r2SCAN meta-GGA predicts that K2NaPO4 (I-4, tetragonal) (using the K2NaSbO4 cell parameters) has a calculated direct gap E_g,dir of 4.110 eV.
DFT-LDA predicts that Mg2ZnO3 (I4/mmm, tetragonal) has a calculated band gap of 2.42 eV.
PET-OMAD-S (machine-learned potential) gives W3TiCN3 (P4mm, tetragonal) (remark: without LO-TO splitting) a highest-frequency Γ mode without LO–TO splitting of 713 cm-1.
r2SCAN meta-GGA predicts that In6PN4Sb (P3m1) has a frequency of the lowest Γ-point optical mode (negative values denote imaginary frequencies) of 17.89 cm-1.
HSE06 hybrid DFT gives GaBiO4 (Cmmm, orthorhombic) a calculated band gap of 0.77 eV.
MVS gives TiSi3C4 (Amm2, orthorhombic) a calculated band gap of 1.93 eV.
MACE-MPA-0 (machine-learned potential) gives C40 vanadium disilicide (P6_222, hexagonal) a volume per atom of 12.6 A^3/atom. Experimentally, it has a volume of 12.82 Å³/atom (diffraction).
r2SCAN+D3(BJ) predicts that Ag2ScInS4 (I-4, tetragonal) (sheared by +1.2% between the [001] and [100] axes) has a strain energy E_s of 0.155 meV per atom and a shear stress τ of 0.172 GPa.
PET-MAD-S 1.6 (machine-learned potential) gives strontium monotelluride (SrTe) (P6_3/mmc, hexagonal) (external pressure of 6 GPa) (remark: without LO-TO splitting) a highest-frequency Γ mode without LO–TO splitting of 188 cm-1.
SevenNet-0 (machine-learned potential) predicts that Eu2Cu2SiGe (P-6m2, hexagonal) has a K_0 of 64 GPa.
PBEsol+SOC predicts that TiPtO4 (I41md) has an electron effective mass m* of 0.98 mₑ.
GGA-PBEsol predicts that HfAl7 (Fm-3m, cubic) (remark: without LO-TO splitting) has a highest-frequency Γ mode without LO–TO splitting of 334 cm-1.
PET-OMAD-S (machine-learned potential) gives arsenopyrite-type RuSbS a K_0 of 140 GPa.
MS1 predicts that BaAg2As4 (Fddd, orthorhombic) (using the BaAg2P4 cell parameters) has an average DOS within approximately ±0.4 eV of the Fermi level of 0.111 states/eV per atom.
rVV10 gives Al2HfN2 (R-3m, rhombohedral) an E_form of -0.95 eV per atom.
HSE06 hybrid DFT predicts that TiMnCoSn (F-43m, cubic) (biaxially strained by +1.5% in the (001) plane) has a calculated direct gap E_g,dir of 1.260 eV, a strain energy E_s of 7.533 meV per atom and a mean in-plane stress σ_∥ (positive = tensile) of 5.840 GPa.